PBE+D3 gives skutterudite CoAs3 (Im-3) an elastic stiffness coefficient c33 of 265 GPa, an elastic stiffness coefficient c44 of 81.5 GPa and an elastic stiffness coefficient c66 of 81.5 GPa.

PBEsol predicts that B2 TiFe has a magnetic moment of 0.00 μB per atom.

HSEsol gives cubic Sr(NO3)2 (Pa-3) an electronic dielectric constant of 2.43. Experiment gives Sr(NO3)2 (Pa-3) an electronic permittivity of 2.46.

BLYP gives dolomite CaMg(CO3)2 (R-3) a mean atomic volume of 11.3 A^3/atom. In the lab, it shows a volume of 10.67 Å³/atom (297 K, diffraction).